ordered In1.5Al0.5O3 in R3 by HSE06 => calculated E_gap 3.66 eV
gallium antimonide (110) surface, film thickness 4.3 Å by PBEsol => electron affinity 3.92 eV [lab value: electron affinity = 4.06 eV (single crystal, (110) face, photoelectric threshold minus gap)]
In2AlAs3 (010) surface in Imm2, film thickness 6.3 Å by HSE06@PBE => calculated E_gap 0.99 eV
CoIr2 in P-3m1 by PBEsol => calculated E_gap 0.00 eV
InGa2Al2As5 in R3m by LDA => calculated smallest valence-to-conduction band gap at the same k-point 0.225 eV
Ca2InN in Cmcm, (001) surface, 5.0 Å film by r2SCAN => calculated E_gap 0.00 eV [lab value: bulk Ca2InN (Cmcm): band gap = 0 eV (a metal, no gap)]
YMnAl (100) surface in P4/nmm, film thickness 4.2 Å by r2SCAN (remark: doubtful) => electron work function 3.52 eV
SbAsI6 in R3, freestanding sheet, 1-layer-thick film by PBE+D3(BJ) => electron affinity 3.95 eV
ordered Mo0.75W0.25O2 in P-6m2 by PBE+D3(BJ) => harmonic mean of the directional hole effective masses 0.556 m_0
BiSb3SeTe5 in Cm by HSE06 (remark: doubtful: the step to a band edge, which was taken from another method's bands, may not hold here) => calculated E_gap 0.00 eV
Ge3SSeTe (11-20) surface in P3m1, film thickness 7.9 Å by LDA => calculated smallest valence-to-conduction band gap at the same k-point 0.806 eV
zinc-blende beryllium sulfide in F-43m by GW (G₀W₀@PBEsol) => calculated E_gap 4.39 eV [lab value: band gap = 5.5 eV]
KCu3S2 in C2/m by r2SCAN => calculated smallest valence-to-conduction band gap at the same k-point 0.860 eV [lab value: band gap = 1.46 eV (powder, UV-vis absorption)]
nickel diarsenide (311) surface in Fm-3m, film thickness 8.8 Å by RPBE (remark: doubtful: it includes the strain energy of another functional's geometry) => γ_surf 0.64 J/m²
B19 WIr (100) surface, film thickness 6.7 Å by r2SCAN => average DOS within approximately ±0.2 eV of the Fermi level 0.905 states/eV per atom
HfTa2Ge6 in C222 by LDA => average DOS within approximately ±0.4 eV of the Fermi level 0.283 states/eV per atom
Ge4Si3C3 in Cm, As(Ge) defect (site 3 of 4), on 1 of 12 sublattice sites by r2SCAN+D3(BJ) (remark: doubtful: it includes the strain energy of another functional's geometry) => substitution energy E_sub 1.31 eV
TiAl4 in Immm by EAM (force field) (remark: doubtful: it relaxed to a cell whose proportions differ from the given one's by over 8%) => atomic volume 16.5 Å³ per atom
Sb6SeTe8 in P1, neutral V(Sb) defect (site 1 of 6), 30-site supercell by PBE (remark: doubtful) => total spin moment m_s of the cell 0.284 μ_B, largest on-site spin moment 0.055 μ_B
WSSe in P3m1, Bi(Se) defect (site 1 of 4), on 1 of 12 sublattice sites by r2SCAN+rVV10+SOC (remark: doubtful: it includes the strain energy of another functional's geometry) => substitution energy E_sub 2.57 eV
Ru2Pt in R32, neutral V(Ru) defect (next to 4 Pt and 8 Ru), 24-site supercell by r2SCAN => average DOS within approximately ±0.4 eV of the Fermi level 1.107 states/eV per atom
NiB in Cmcm, (100) surface, 8.7 Å film by BLYP => electron work function 4.47 eV
VNbO4 in I-4m2, (100) surface, 3.9 Å film by PBE => average DOS within approximately ±0.2 eV of the Fermi level 0.429 states/eV per atom, spin polarization ratio near the Fermi energy 76.23 %, largest on-site spin moment 1.475 μ_B
Hf3C2N in I4/mmm, neutral C(N) defect, 30-site supercell by PBEsol => average DOS within approximately ±0.4 eV of the Fermi level 0.189 states/eV per atom
TaVN2 in Imm2 by MACE-MPA-0 (machine-learned potential) => lowest ω_opt(Γ) (< 0 if imaginary) 174.7 cm^-1
titanium monosulfide, film, in (10-10) orientation,, thickness ~8 Å, Te replacing the outermost S atoms by PBE => average DOS within approximately ±0.2 eV of the Fermi level 1.001 states/eV per atom, spin polarization ratio near the Fermi energy 18.66 %, largest on-site spin moment 0.586 μ_B
Sn4S6TeSe in Pm by PBE+D3(BJ) => formation energy -0.43 eV per atom
InGa2AlO6 in R3, Pb(Al) defect, on 1 of 4 sublattice sites by HSE06 => calculated largest energy gap near the Fermi level 1.967 eV, calculated occupied-unoccupied gap 0.668 eV, total spin moment m_s of the cell 0.993 μ_B, largest on-site spin moment 0.288 μ_B
GeHf3Si2N8 in Pm by PBEsol (remark: doubtful) => c lattice constant 8.262 Å
ScAl3O6 in Cm by SCAN => formation energy -3.41 eV per atom
YSc2N3 (110) surface in I4/mmm, film thickness 9.3 Å by PBE => ionization potential (IP) 3.16 eV
palladium by PET-OMat-S (machine-learned potential) => G_Hill 36.21 GPa, Hill-averaged Young's modulus 101.0 GPa, elastic constant C11 178.4 GPa, elastic constant C12 149.6 GPa, elastic constant C44 65.80 GPa, Poisson's ratio (Voigt–Reuss–Hill average) 0.394 [lab value: shear modulus = 43 GPa (polycrystal, coarse-grained, fully dense), Young's modulus = 113 GPa (fcc), C11 = 234.1 GPa (fcc, 0 K), C12 = 176.1 GPa (fcc), C44 = 71.73 GPa (fcc, single crystal, 300 K, adiabatic), Poisson's ratio = 0.39 (fcc)]